DFT (PBEsol) predicts that PtCo₄Ti (F4̄3m) (-1% biaxial strain in the (111) plane) has a net magnetic moment μ of 0.89 μ_B/atom.

r2SCAN meta-GGA gives rock-salt ZnS (-1.6% biaxial strain in the (001) plane) a n at 193 nm of 1.818 and an absorption index k at 193 nm of 2.502. In the lab, unstrained ZnS (zincblende, F-43m) shows a refractive index of 2.26 (at 3000 nm).

r2SCAN meta-GGA predicts that MnMg₂Cl₆ (C2/m) (no spin) (remark: doubtful: it includes the strain energy of another functional's geometry) has an energy relative to the FM-initialized state of 3309 meV per Mn atom.

SevenNet-l3i5 (machine-learned potential) predicts that Co₅Si₃ (Cmmm) has a bulk elastic modulus of 219 GPa.

HSE06@PBE predicts that HgBr₂ (Cmc2₁) has a calculated minimum vertical band gap of 3.339 eV. Experimentally, it has a band gap of 3.6 eV.

DFT (PBEsol) predicts that ZnCaPH (P6₃mc) has a conduction-band effective mass of 0.39 m_e.

r²SCAN+D3(BJ) predicts that C₁₀H₁₀Br₆IN₂P (C2/m) (remark: doubtful) has an orientationally averaged effective hole mass (harmonic average) of 1.356 m_e.

optB86b-vdW predicts that AgHgF5 (Immm) has a density of states N(E) averaged over approximately EF ± 0.2 eV of 0.389 states/eV per atom.

DFT (PBEsol) gives Cu₄Lu (I4/m) an elastic stiffness constant C33 of 118.7 GPa, an elastic stiffness constant C44 of 49.73 GPa, a ν_VRH of 0.373, a longitudinal wave velocity of the polycrystalline aggregate of 3.965 km/s, a polycrystalline shear wave velocity of 1.784 km/s and a Debye temperature from elastic wave velocities of 248.9 K.

vdW-DF2 predicts that InPd₅Zr₄ (P4/mmm) (+2% uniaxial strain along [110]) has a density of states N(E) averaged over approximately EF ± 0.2 eV of 1.003 states/eV per atom.

HSE06 hybrid DFT predicts that TiIn₂RbCl₆ (R3) (-0.75% biaxial strain in the (0001) plane) has a net magnetic moment μ of 0.10 μ_B/atom.

mBEEF predicts that Sn₂MgPb₂S₅ (R3̄m) has a calculated VBM–CBM gap of 0.30 eV.

r2SCAN meta-GGA gives Ag₆TaMg (P4/mmm) (on the lattice of MgTaPd6) a density of states N(E) averaged over approximately EF ± 0.2 eV of 0.558 states/eV per atom.

r²SCAN+D3(BJ) predicts that C₁₄H₈S₂ (P2₁/c) (remark: doubtful: two programs disagree under rVV10) has a unit-cell parameter c of 7.861 angstrom. As measured, C14H8S2 (P21/c) has a = 11.801, b = 5.862, c = 7.933 Å (single crystal, 100 K, single-crystal X-ray diffraction, on the paper's own axes).

DFT-LDA predicts that Zr2Ti2Zn (Cmmm) (remark: doubtful: it includes the strain energy of another functional's geometry) has a heat of formation of -0.03 eV/atom.

r2SCAN meta-GGA gives CuNi₆Ti₅ (Immm) a volume of 13.0 Å³ per atom.

PET-OMat-S (machine-learned potential) predicts that V2MnRu3 (P4/mmm) (remark: not the ground state) has an elastic stiffness constant C44 of 94.54 GPa, a ν_VRH of 0.312, a longitudinal wave velocity of the polycrystalline aggregate of 5.757 km/s, a polycrystalline shear wave velocity of 3.009 km/s and a Debye temperature from elastic wave velocities of 418.9 K.

GW (G0W0 from HSE06) predicts that SnMg₃Si₂O₈ (C2/m) (+2% biaxial strain in the (100) plane) has a calculated minimum vertical band gap of 4.715 eV.

HSE06 hybrid DFT gives AgHf (P4/nmm) (remark: doubtful: it includes the strain energy of another functional's geometry) a heat of formation of -0.10 eV/atom.

DFT (PBEsol) predicts that chalcopyrite InAgS₂ (I4̄2d) (-1.5% uniaxial strain along [110]) has a calculated minimum vertical band gap of 0.266 eV. When unstrained InAgS2 (chalcopyrite, I-42d) is measured, the band gap is 1.9 eV (direct, at unspecified low temperature, electroreflectance).

SevenNet-l3i5 (machine-learned potential) gives Cu₃Co₄ (R3̄m) a volume of 11.4 Å³ per atom.

r2SCAN meta-GGA predicts that VW₂S₃Se₃ (Cm) has a calculated VBM–CBM gap of 0.00 eV.

DFT (PBEsol) gives Tl2GeI4 (I4/mmm) a heat of formation of -0.60 eV/atom.

SevenNet-l3i5 (machine-learned potential) gives BiLuO₂ (R3̄m) a bulk elastic modulus of 106 GPa.